Computed values

Crystal  Space group  System  Method  Result  expt.
cubic RePtSb (rhenium platinum antimonide)  F-43m  -  AM05  lowest zone-center optical phonon frequency (negative if imaginary) 106.6 1/cm  -
alpha-PbO  P4/nmm  -  PBEsol+D3(BJ)  lowest zone-center optical phonon frequency (negative if imaginary) 87.97 1/cm  -
CsInI2  P-3m1  -  PBE  lowest zone-center optical phonon frequency (negative if imaginary) 25.32 1/cm; average ε<sub>∞</sub> 3.917; long-wavelength index of refraction (isotropic average) 1.979  -
monoclinic FeCoPtNi intermetallic  Pm  -  PET-OMat-S (machine-learned potential)  lowest zone-center optical phonon frequency (negative if imaginary) 57.54 1/cm  -
brizziite (NaSbO<sub>3</sub>)  -  -  PBEsol  lowest zone-center optical phonon frequency (negative if imaginary) 151.0 1/cm; average ε<sub>∞</sub> 3.307; long-wavelength index of refraction (isotropic average) 1.819; double refraction (n<sub>e</sub> − n<sub>o</sub>) -0.226  refractive index = 1.75 (powder, commercial grade, about 95% pure), size of the birefringence = 0.21 (at 589 nm, optically negative, rotary compensator)
rock-salt CaO  Fm-3m  +3% biaxial strain in the (001) plane, other dimensions held  r2SCAN+D3(BJ)-ATM  lowest zone-center optical phonon frequency (negative if imaginary) 221.6 1/cm; average ε<sub>∞</sub> 3.502  unstrained CaO (Fm-3m): electronic permittivity = 3.4 (from n squared)
β-TaNO  -  -  LDA  lowest zone-center optical phonon frequency (negative if imaginary) 135.6 1/cm  -
trigonal PtS<sub>2</sub> (platinum sulfide)  P-3m1  -  GFN1-xTB (tight binding)  lowest zone-center optical phonon frequency (negative if imaginary) -242.7 1/cm  -